Within r²SCAN, Ge11Pb5 (P3m1, #156) (+1% biaxial strain in the (0001) plane) is found to have a strain energy per atom of 1.627 meV atom⁻¹ and a mean in-plane stress σ_∥ (positive = tensile) of 1.052 GPa.
Within SevenNet-0 (machine-learned potential), NaPb3 (P4/mmm, #123) (-0.75% biaxial strain in the (110) plane) (remark: doubtful) is found to have a strain energy per atom of 0.421 meV atom⁻¹ and a mean in-plane stress σ_∥ (positive = tensile) of -0.296 GPa.
Within HSE06+D3(BJ)-ATM, Y2ScTiO6 (I4/m) is found to have a maximum spin magnetic moment on a single atom of 0.520 Bohr magnetons.
Within SevenNet-l3i5 (machine-learned potential), La2LuO6Sc (Cm, #8) is found to have a volume of 15.8 A^3/atom.
Within GFN1-xTB (tight binding), hcp Cu (P63/mmc) (+0.75% biaxial strain in the (10-10) plane) is found to have a volume of 14.1 A^3/atom. In experiments on unstrained Cu (Fm-3m), the volume is 11.81 Å³/atom (diffraction).
body-centered cubic ruthenium metal was studied in BLYP, where its theoretical bandgap equals 0.00 eV. Experiment gives Ru (hexagonal, P63/mmc) a band gap of 0 eV (a metal, no gap).
cuprous sulfide (Pn-3m, #224) was studied in PET-MAD-S 1.6 (machine-learned potential), where its volume equals 19.9 A^3/atom. When Cu2S (P43212) is measured, the volume is 15.02 Å³/atom (diffraction).
Within PBEsol, Pb2S4SeZn3 (Imm2, #44) (remark: doubtful: the gap is so narrow that the bands may be inverted) is found to have an electron effective mass of 1.33 m_0.
Within LDA, In4NAs3 (Pmm2) (-1% biaxial strain in the (010) plane) is found to have an a-axis length of 4.013 Å, a unit cell dimension b of 8.287 Å, a c-axis length of 5.640 Å, a mass density of 6.180 g cm⁻³, a mean nearest-neighbour distance of 2.376 Å and a minimum distance from As to its nearest neighbors of 2.555 Å.
Ru3Ir (P-3m1) (+2% biaxial strain in the (11-20) plane) was studied in PET-OMat-S (machine-learned potential), where its strain energy per atom equals 21.25 meV atom⁻¹ and its mean in-plane stress σ_∥ (positive = tensile) equals 11.96 GPa.
KS2Y (R-3m, #166) was studied in PET-MAD-S 1.6 (machine-learned potential), where its polycrystalline shear modulus in the Voigt-Reuss-Hill approximation equals 31.39 GPa, its VRH Young's modulus equals 76.79 GPa, its elastic tensor component C11 equals 98.07 GPa, its elastic tensor component C12 equals 23.56 GPa, its elastic tensor component C13 equals 24.72 GPa and its elastic tensor component C33 equals 76.44 GPa.
perovskite rubidium manganese trifluoride (Pm-3m, #221) was studied in r²SCAN (remark: not the ground state), where its polycrystalline shear modulus in the Voigt-Reuss-Hill approximation equals 34.62 GPa, its VRH Young's modulus equals 89.81 GPa, its elastic tensor component C11 equals 129.3 GPa, its elastic tensor component C12 equals 45.96 GPa, its elastic tensor component C44 equals 30.57 GPa and its maximum spin magnetic moment on a single atom equals 4.626 Bohr magnetons. Experiment gives RbMnF3 (Pm-3m) a shear modulus of 34.1 GPa (perovskite (cubic), 295 K, Hill average from single-crystal constants, ultrasonic pulse), a C11 of 117 GPa (single crystal, 298 K, adiabatic), a C12 of 42.1 GPa (single crystal, 298 K, adiabatic) and a C44 of 31.93 GPa (single crystal, 300 K, sound velocity).